Simulation summary

compound & symmetry & system & theory & remark & result & lab value \\
\hline
La2LuYO6 & No. 6 & - & GGA-PBEsol & - & energy of formation -3.50 eV per atom & - \\
Cd2Mn2PAs & No. 99 & - & MACE-MPA-0 (machine-learned potential) & - & energy of formation -0.10 eV per atom & - \\
MgY2S4 & No. 187 & - & MS2 & doubtful: it includes the strain energy of another functional's geometry & energy of formation -1.85 eV per atom & - \\
CoNi3Si2 & No. 164 & - & PW91 & doubtful: the average over energy may be far from the value at the Fermi level itself, and can even change the other way & density of states within about 0.2 eV of the Fermi level 0.563 states/eV per atom & - \\
AlB2N3 & No. 8 & at 12 GPa & r²SCAN+rVV10 & - & theoretical band gap 3.47 eV & - \\
GaAl2 & No. 164 & -1.2% biaxial strain in the (0001) plane & LDA & doubtful: the k-mesh, or the interpolation on it, may be too coarse & mean in-plane stress, positive in tension -2.020 GPa & - \\
Na2Mn2AsSb & No. 99 & - & GGA-PBE & doubtful: it includes the strain energy of another functional's geometry & energy of formation -0.30 eV per atom & - \\
Ti2ZrMoSi4 & No. 6 & - & PET-OMAD-S (machine-learned potential) & - & volume 15.0 Å³ per atom & - \\
Eu2Co12Ni3Cd2 & No. 166 & - & PBE+U & - & volume 13.8 Å³ per atom & - \\
Ba4PbHf5O15 & No. 123 & - & WC & doubtful: it includes the strain energy of another functional's geometry & energy of formation -3.24 eV per atom & - \\
HfZrCN & No. 11 & +3.38% shear strain between [100] and [010] & MACE-MPA-0 (machine-learned potential) & - & energy relative to the unstrained cell 7.697 meV/atom; shear stress 5.899 GPa & - \\
CoF2 & P42/mnm & +1.6% biaxial strain in the (001) plane, other dimensions held & GGA-PBEsol & - & largest spin moment on one atom 2.547 μB; mean in-plane stress, positive in tension 3.506 GPa & unstrained CoF2 (rutile, P42/mnm): ordered moment = 2.57 μB (powder, for Co, neutron diffraction) \\
Al2O3 & R-3 & - & GW (G0W0@PBE) & - & theoretical smallest direct gap 8.611 eV & Al2O3 (α, R-3c): band gap = 8.7 eV (single crystal) \\
MgNiTi2O6 & No. 146 & - & rigid-ion Morse (force field) & - & elastic constant C44 58.74 GPa; Poisson's ratio (Hill average) 0.294; longitudinal speed of sound in a polycrystal 7.986 km/s; transverse speed of sound in a polycrystal 4.315 km/s; elastic Debye temperature 655.2 K & - \\
B12PbSn & No. 123 & at 3 GPa & GGA-PBE & doubtful & hole mass (harmonic mean over directions) 0.408 m_e & - \\
KLaHf2Se6 & No. 123 & - & GGA-PBEsol & - & density 6.195 g/cm³; mean distance to the nearest neighbour 2.763 Å; lattice constant a 5.138 Å; lattice constant c 10.24 Å; mean distance from the Se site to its 2 nearest neighbours 2.585 Å & - \\
TaNbSe5 & No. 107 & at 4 GPa & GGA-PBEsol & - & density of states within about 0.2 eV of the Fermi level 0.460 states/eV per atom & - \\
MnCoPd3Ni3 & No. 115 & -2% uniaxial strain along [001] & GGA-PBEsol & - & volume 12.4 Å³ per atom & - \\
cubic disilver oxide & - & -2.4% biaxial strain in the (001) plane & PET-OMAD-S+D3(BJ) (machine-learned potential) & - & volume 16.9 Å³ per atom & unstrained Ag2O (Pn-3m): volume = 17.98 Å³/atom (diffraction) \\
La2CuSnO6 & R-3 & - & SevenNet-l3i5 (machine-learned potential) & without LO-TO splitting & top optical phonon 564 cm⁻¹ & - \\
rock-salt ZrN & Fm-3m & - & TPSS & - & energy of formation -1.86 eV per atom & formation enthalpy = -87 kcal/mol (298 K) \\
HfReS2Se2 & - & freestanding sheet & GGA-PBE & - & density of states within about 0.2 eV of the Fermi level 0.263 states/eV per atom & - \\
NiCu & No. 65 & at 12 GPa & r²SCAN & - & theoretical band gap 0.00 eV & - \\
CoPtAl2 & No. 156 & - & EAM (force field) & doubtful: it relaxed to a cell whose proportions differ from the given one's by over 8% & lowest optical phonon at the zone centre (negative if imaginary) 20.75 cm⁻¹ & - \\